Crystal; Space group; Case; Functional; Atomic volume [Å³/atom]; measured
Y5Al3N8; C2/m; -; PET-OMat-S (machine-learned potential); 13; -
SiGe; P6_3/mmc; -; PBEsol; 18; -
InAl2GaN3Sb; P1; -; r²SCAN; 16; -
CsHgAs3O6; R3; -1% biaxial strain in the (0001) plane; PET-OMat-S (machine-learned potential); 21; -
rock-salt germanium monoselenide; Fm-3m; -; rev-vdW-DF2; 22; GeSe (Pnma): volume 22.91 Å³/atom (diffraction)
SnPb3; P3m1; at 1 GPa; LDA; 37; -
Ho2Mn12Sb3P4; P-6; -; PBE; 15; -
cubic sodium thioantimonate; -; -; PET-OMat-S (machine-learned potential); 24; Na3SbS4 (P-421c): volume 23.39 Å³/atom (diffraction)
vacancy-ordered double perovskite cesium tin(IV) chloride; -; -1.2% biaxial strain in the (001) plane; r²SCAN; 32; unstrained Cs2SnCl6 (Fm-3m): volume 30.77 Å³/atom (diffraction)
CuRhAs; P-62m; -; r²SCAN; 14; -
NbTaC2; R-3m; -; SevenNet-l3i5 (machine-learned potential); 11; -
TlBiSe2; R-3m; -2.4% biaxial strain in the (0001) plane; PBEsol; 28; -
Nb2CoAlS2; Pm; -1.5% uniaxial strain along [100]; PBE; 15; -
Ga5AlAs6; P3m1; -; PET-OMAD-S (machine-learned potential); 23; -
Sn3ReS6Se2; P3m1; -; PBE+D3(BJ); 21; -
magnesia; Fm-3m; -; PBEsol; 9; volume 9.28 Å³/atom (77 K, diffraction)
AsGaSc2N4; Pm; -; LDA; 13; -
PbBaZr2O6; P4/mmm; -; r²SCAN; 15; -
Ba2ZrTiO6; P4/mmm; +2% biaxial strain in the (100) plane; rigid-ion Morse (force field); 14; -
Pd2Si; P63/mmc; at 10 GPa; PBEsol; 13; Pd2Si (P-62m) at ambient pressure: volume 13.94 Å³/atom (diffraction)
Hf3NbTi2C6; C2/m; +0.5% biaxial strain in the (001) plane; PBE; 12; -
PdPt3Ge2Si2; Pm; -; vdW-DF-cx; 16; -
spinel cobalt rhodite; -; -2.25% biaxial strain in the (001) plane; PBE; 11; -
Ca3Ag3As2P; P3; -; PET-OMat-S+D3(BJ) (machine-learned potential); 20; -
Si5C4Ge; I-4; +1% biaxial strain in the (001) plane; rev-vdW-DF2; 12; -
zinc-blende gallium(III) nitride; F-43m; -; r2SCAN+D3(BJ); 12; GaN (P63mc): volume 11.52 Å³/atom (diffraction)
ZrTe2; P-3m1; -; LDA; 29; -
AlGe2TaO6; P4/mmm; at 10 GPa; PBEsol; 11; -
Hg2ZnSSe2; Cm; -; Stillinger-Weber (force field); 25; -
ScTaS2; P-3m1; +4.5% biaxial strain in the (11-20) plane; SevenNet-l3i5 (machine-learned potential); 17; -
SrSc2HfO6; P4/mmm; -; SevenNet-0 (machine-learned potential); 13; -
Hf4SSe7; Cm; -1.2% biaxial strain in the (100) plane; MACE-MPA-0+D3(BJ) (machine-learned potential); 23; -